Computed values

crystal & symmetry & system & theory & remark & magnetic moment [μ_B/atom] & measured \\
\hline
Mn$_{2}$GaSi & Pmn2$_{1}$ & - & PBE & doubtful & 1.1 & - \\
ordered K$_{0.5}$Rb$_{1.5}$NiO$_{2}$ & Amm2 & - & r²SCAN & - & 0.4 & - \\
PtGe & - & (010) film, about 7 Å thick, with Co for the outermost Pt & PBE & - & 0.1 & - \\
Co & - & (0001) film, about 12 Å thick, with Cu for the outermost Co & LDA & - & 1.0 & - \\
FeSiO3 & C2/c & (001) surface, 9.9 Å film & r2SCAN+rVV10 & - & 0.8 & - \\
SrFe2As2 & - & (101) film, about 8 Å thick, with Bi for the outermost As & r²SCAN & - & 1.1 & - \\
titanium disilicide (TiSi$_{2}$) & - & (001) surface slab, thickness ~7 Å, V replacing the outermost Si atoms & WC & - & 0.2 & - \\
SrCaTiMnO6 & Pmmm & - & LDA+U & - & 0.3 & - \\
V$_{2}$MnFe & P4/mmm & - & PBEsol & - & 0.1 & - \\
MnS2 & Fd-3m & (001) surface, 9.3 Å film & PBEsol & - & 0.9 & - \\
FeNiB2 & I-4m2 & - & PBE & - & 0.3 & - \\
CoAgAl$_{2}$(110) slab & P4mm & 6.8 Å thick & PBEsol & - & 0.0 & - \\
NiAg & P4/mmm & - & PBEsol & - & 0.1 & - \\
VTaO$_{4}$(100) slab & I$\bar{4}$m2 & 3.9 Å thick & r2SCAN+rVV10 & - & 0.3 & - \\
Fe$_{2}$PtNi$_{9}$(0001) slab & P$\bar{3}$m1 & 18.6 Å thick & PBE & - & 1.0 & - \\
VHfS$_{4}$ & P2/m & - & PBE+D3(BJ) & - & 0.2 & - \\
CsCl-type CoFe(110) slab & - & 7.9 Å thick & LDA & - & 2.2 & - \\
FeBiI & Pmn2$_{1}$ & - & PBE & - & 0.7 & - \\
L12 Ni3Fe & Pm-3m & - & PBE & - & 1.2 & saturation moment per atom 1.183 μB (magnetic induction) \\
bcc Fe & Im-3m & (111) surface, 8.9 Å film & AM05 & - & 2.3 & - \\
BeCoNiGe & F$\bar{4}$3m & - & PBEsol & - & 0.2 & - \\
MnZnTe2 & P-3m1 & (10-10) surface, 10.7 Å film & PBE & - & 1.2 & - \\
VNbO$_{4}$ & F222 & - & PBE & - & 0.3 & - \\
PdNi & P$\bar{6}$m2 & - & PBEsol & - & 0.5 & - \\
vanadium diselenide (VSe$_{2}$) & P$\bar{3}$m1 & 2D form, N = 3 layers & PBE+D3(BJ) & not the ground state; doubtful & 0.1 & - \\
FeB & - & (001) film, about 8 Å thick, with Co for the outermost Fe & PBEsol & - & 0.6 & - \\
TiVO$_{4}$ & Pnc2 & - & SCAN & - & 0.2 & - \\
FeSi-type manganese monosilicide(001) slab & - & 4.5 Å thick & PBE & - & 1.1 & - \\
CoPd(001) slab & C2/m & 8.7 Å thick & r²SCAN & - & 1.2 & - \\
TiIn(11$\bar{2}$0) slab & P$\bar{6}$m2 & 7.7 Å thick & PBE & - & 0.3 & - \\
MnCo$_{2}$Ni & Pmm2 & - & LDA & - & 1.1 & - \\
MnCo(11$\bar{2}$0) slab & P$\bar{6}$m2 & 7.3 Å thick & r²SCAN & - & 2.6 & - \\